Ir3 Lu2 Si1 (space group R3̄m); r²SCAN; magnetization M: 0.0 μB per atom
SrCa24Mg7O32 (space group Fmmm); r²SCAN0; computed electronic band gap: 6.7 eV
Cd8 P1 Sb15 Si8 (space group C2); HSEsol; density: 5.39 g cm⁻³; E_compound − E_competing phases: 68 meV atom⁻¹
Cu2 Li1 Si1 (space group Fm3̄m), compare: mixture; GGA-PBEsol; PBEsol equilibrium volume: 11.45 Å³/atom; E_f (PBEsol): -0.252 eV per atom; vs lab value: volume 12.04 Å³/atom (diffraction)
N3 Y1 Zr2 (space group P3̄m1), (011̄2) surface; the study of a molecule's splitting in DFT (r²SCAN, on a path from the gas that only a learned potential relaxed) (remark: on (01−12)); H₂O dissociation barrier starting from the gas-phase molecule at the r2SCAN level: 0.00 eV
Ca1 O9 Ru2 Sr3 (space group P2₁/c), (010) surface; r²SCAN; surface formation energy: 1.3 J m⁻²
In1 Ni1 Sm1 (space group P6̄2m); r²SCAN (remark: 4f moments left out); magnetization M: 0.0 μB per atom
Cu1 Pd2 Ta1 (space group Pmmn); r²SCAN; density: 13.06 g cm⁻³; E_compound − E_competing phases: 21 meV atom⁻¹; cohesion energy: 5.31 eV per atom; D(E_F): 0.48 per eV per atom